Simulation summary

1. ilmenite-type manganese metagermanate: PBE hole mass (harmonic mean over directions) 2.345 m_e, largest spin moment on one atom 4.486 μB [measured: ordered moment 4.6 μB (for Mn, 4.2 K, time-of-flight neutron powder diffraction)]
2. Hf3ZrTiN5 in Imm2, -1.5% biaxial strain in the (001) plane: r2SCAN longest distance from Zr to its first shell of neighbours 2.304 Å, strain normal to the (001) plane 1.049 %
3. tetragonal Fe4Co5Ni in No. 123, -3% [100] uniaxial strain: PET-OMat-S (machine-learned potential) volume 11.3 Å³ per atom
4. trigonal GeSSe in No. 156, (0001) in-plane biaxial strain of -2.4%: SevenNet-l3i5+D3(BJ) (machine-learned potential) lowest optical phonon at the zone centre (negative if imaginary) 136.0 cm⁻¹
5. orthorhombic Ca4AuMnO6 in No. 63: PBE+U computed gap between filled and empty bands at the mesh's k-points, which can be wider than the band gap (0 if under 0.1 eV) 0.49 eV
6. triclinic SnGeSi2O8 in No. 1, (001) in-plane biaxial strain of -2.4%: PET-OMAD-S (machine-learned potential) energy relative to the unstrained cell 1.739 meV/atom, mean in-plane stress, positive in tension -0.770 GPa
7. Pb2Si3Ge5 in R3m: PBE density of states within about 0.2 eV of the Fermi level 0.142 states/eV per atom
8. tetragonal LiCa2LaTi4O12 in No. 139, pressurized to 4 GPa: HSE06 computed smallest direct gap 3.493 eV